crystal  space group  case  measured  functional  result
CaAl2Se4  -  (100) film, about 7 Å thick (on the ordered crystal's own axes)  -  DFT (PBEsol)  unit-cell edge length a 6.137 angstrom; b lattice parameter 7.444 angstrom; ⟨d<sub>NN</sub>⟩ 2.484 angstrom; height difference Δz between the highest and lowest atoms 6.429 angstrom
L21 HfNi<sub>2</sub>Al  -  Ti<sub>Hf</sub> center, site fraction 1/8  -  DFT (r2SCAN)  unit-cell edge length a 6.019 angstrom; ⟨d<sub>NN</sub>⟩ (dopant site, 8-fold coordination) 2.522 angstrom; relative variation of the volume per atom -1.144 %
CaCu<sub>2</sub>S<sub>2</sub>  P-3m1  As<sub>S</sub> center, site fraction 1/18  -  DFT (r2SCAN)  unit-cell edge length a 3.899 angstrom; c 6.541 angstrom; ⟨d<sub>NN</sub>⟩ (dopant site, 4-fold coordination) 2.379 angstrom; relative variation of the volume per atom 0.798 %
AuAlClBr3  -  I substituting for Br (site 2 of 3) in a sheet, 1 in 18  -  DFT (r2SCAN)  unit-cell edge length a 6.405 angstrom; b lattice parameter 6.993 angstrom; height difference Δz between the highest and lowest atoms 3.801 angstrom; ⟨d<sub>NN</sub>⟩ (dopant site, 2-fold coordination) 2.598 angstrom; areal strain based on area per atom 0.444 %
Ta<sub>3</sub>WCo<sub>8</sub>  P3m1  -  -  DFT (PBEsol)  unit-cell edge length a 4.678 angstrom; c 7.634 angstrom
YCu6O8  Fm-3m  N substituting for O, 1 in 32  -  DFT (r2SCAN)  unit-cell edge length a 9.211 angstrom; ⟨d<sub>NN</sub>⟩ (dopant site, 3-fold coordination) 1.872 angstrom; relative variation of the volume per atom -0.060 %
chalcopyrite cadmium tin phosphide  -  -  a = 5.9, c = 11.513 Å (X-ray diffraction)  DFT (PBEsol)  unit-cell edge length a 5.892 angstrom; c 11.54 angstrom
MoSi<sub>3</sub>C<sub>4</sub>  Pmm2  -  -  DFT (r2SCAN)  unit-cell edge length a 3.048 angstrom; b lattice parameter 6.365 angstrom; c 4.536 angstrom
Heusler MnCo2Si  Fm-3m  Ca substituting for Mn, 1 in 8  -  DFT (r2SCAN)  unit-cell edge length a 5.630 angstrom; ⟨d<sub>NN</sub>⟩ (dopant site, 8-fold coordination) 2.532 angstrom; relative variation of the volume per atom 2.482 %
lanthanum stannate pyrochlore  -  Cr<sub>Sn</sub> center, site fraction 1/8  -  hybrid DFT (HSE06)  unit-cell edge length a 10.64 angstrom; ⟨d<sub>NN</sub>⟩ (dopant site, 6-fold coordination) 1.958 angstrom; relative variation of the volume per atom -1.529 %
MgBe<sub>2</sub>Se<sub>3</sub>  Cc  -  -  hybrid DFT (HSE06)  unit-cell edge length a 6.611 angstrom; b lattice parameter 11.57 angstrom; c 6.548 angstrom; crystallographic density D<sub>x</sub> 3.903 g/cc; ⟨d<sub>NN</sub>⟩ 2.281 angstrom; conventional unit-cell parameter β 108.4 °
RaAs3  C2/m  -  -  DFT (r2SCAN)  unit-cell edge length a 10.50 angstrom; b lattice parameter 7.923 angstrom; c 6.232 angstrom